First-principles data

* CdS (No. 154), lattice fixed to that of HgS: rev-vdW-DF2 incompressibility 48 GPa; vs measured: unstrained CdS (P63mc): bulk modulus = 62 GPa
* L10 NiZn (No. 123): DFT (PBE) lattice parameter a 2.716 Å, lattice parameter c 3.280 Å, density 8.512 g cm⁻³, mean distance to the closest neighbouring atom 2.526 Å, minimum distance from Zn to its nearest neighbors 2.526 Å, maximum first-shell Zn–neighbour separation r$_{max}$ 2.716 Å; vs measured: a = 2.76, c = 3.22 Å (β1, tetragonal AuCu type)
* Ag$_{3}$Mo (No. 225): DFT (r2SCAN) (remark: not the ground state; doubtful: the cell isn't fully relaxed; without LO-TO splitting) highest phonon wavenumber at q = 0 (without LO–TO splitting) 149 cm^-1
* Ba$_{2}$ZrTiO$_{6}$ (No. 25): DFT (PBE) computed minimum vertical band gap 2.762 eV
* HfNiGe$_{5}$ (No. 123): DFT (PBE) electronic density of states near the Fermi level (within about 0.2 eV) 0.582 states/eV per atom
* Sb$_{2}$AlNP$_{2}$ (No. 156): DFT (LDA) computed band gap E$_{g}$ 0.00 eV
* CsYHf$_{2}$O$_{6}$ (No. 123): DFT (PBEsol) computed band gap E$_{g}$ 2.85 eV
* TiC (No. 194): DFT (PBEsol) density 4.201 g cm⁻³, mean distance to the closest neighbouring atom 2.069 Å, lattice parameter a 3.583 Å, lattice parameter c 4.257 Å, mean Ti-site bond distance (CN = 4) 2.084 Å; vs measured: a = 3.06 Å (hexagonal martensite, deformation-induced martensite); TiC (face-centred cubic, Fm-3m): density = 4.93 g/cm³ (298 K)
* ordered Mg$_{0.2}$Hg$_{0.8}$Te (No. 119), shear strain of +1.5% between the [110] and [001] directions: DFT (PBEsol) computed band gap E$_{g}$ 0.00 eV
* GeCO$_{4}$ (No. 5): DFT (LDA) electron effective mass 0.58 m0
* Li5NCl2 (R-3m): DFT (PBE) minimum optical phonon frequency ω$_{min}$ at the Γ point (imaginary modes negative) 97.84 cm^-1
* Nb$_{3}$Co$_{3}$SnGeSi$_{2}$ (No. 6), +2% uniaxial deformation along [100]: DFT (PBEsol) electronic density of states near the Fermi level (within about 0.2 eV) 0.892 states/eV per atom, energy relative to the unstrained structure 1.897 meV/atom, σ (uniaxial, tension positive) 1.777 GPa